Simulation summary

We ran DFT (LDA) on WCoNiCu (Pmmm, #47) and found that its electronic DOS in a window of about ±0.2 eV centered on the Fermi energy is 1.563 states/eV per atom and its average Fermi velocity is 2.208 10⁵ m/s.
We ran DFT (r2SCAN) on MoCrGaC (P-3m1, #164) and found that its electronic DOS in a window of about ±0.2 eV centered on the Fermi energy is 0.691 states/eV per atom, its Hill shear modulus is 106.4 GPa, its Young's modulus (Voigt–Reuss–Hill average) is 270.6 GPa, its C11 is 302.1 GPa, its C12 is 96.85 GPa and its C13 is 167.6 GPa.
When Mo6SnGa (P4/mmm, #123) is calculated with rMS-RPBEl, the electronic DOS in a window of about ±0.2 eV centered on the Fermi energy is 0.848 states/eV per atom.
We ran hybrid DFT (HSE06) on Ti5Al2CN2 (R-3m, #166) and found that its electronic DOS in a window of about ±0.2 eV centered on the Fermi energy is 0.332 states/eV per atom.
We ran DFT-PBEsol on NbBAsO (P4/nmm, #129) and found that its electronic DOS in a window of about ±0.2 eV centered on the Fermi energy is 0.444 states/eV per atom.
When BaPt2P (I41/amd, #141) ((110) plane strained biaxially by +4.5%, remaining dimensions unchanged) is calculated with hybrid DFT (HSE06), the electronic DOS in a window of about ±0.2 eV centered on the Fermi energy is 0.220 states/eV per atom, the E_strained − E_unstrained is 65.33 meV per atom and the average in-plane stress (tensile positive) is 7.972 GPa.
When YTiPt6 (P4/mmm, #123) ([110], [001] shear strain component = +2.25%) is calculated with HSE03, the electronic DOS in a window of about ±0.2 eV centered on the Fermi energy is 0.363 states/eV per atom, the E_strained − E_unstrained is 2.835 meV per atom and the stress in shear is 2.541 GPa.
When Nb3Ir2PdZnIn2 (Amm2, #38) is calculated with DFT (r2SCAN), the electronic DOS in a window of about ±0.2 eV centered on the Fermi energy is 0.427 states/eV per atom.
When LaPdAl (P-6m2, #187) is calculated with DFT (LDA), the electronic DOS in a window of about ±0.2 eV centered on the Fermi energy is 0.870 states/eV per atom and the average Fermi velocity is 4.127 10⁵ m/s.
When NiPt2AgAl4 (Pmmm, #47) is calculated with mBEEF, the electronic DOS in a window of about ±0.2 eV centered on the Fermi energy is 0.281 states/eV per atom.
When Fe3Sn (P63/mmc, #194) ([1-100] axis strained uniaxially by +1%) is calculated with mBEEF, the electronic DOS in a window of about ±0.2 eV centered on the Fermi energy is 0.554 states/eV per atom, the near-EF spin polarization is -27.23 % and the highest spin magnetic moment among all atomic sites is 2.552 μ_B. In the lab, unstrained Fe3Sn (P63/mmc) shows an ordered moment of 2.27 μB (single crystal, for Fe, 2 K, SQUID saturation magnetisation per Fe).
When PtPd3Ge2 (P-6m2) is calculated with PBEsol+SOC, the electronic DOS in a window of about ±0.2 eV centered on the Fermi energy is 0.501 states/eV per atom.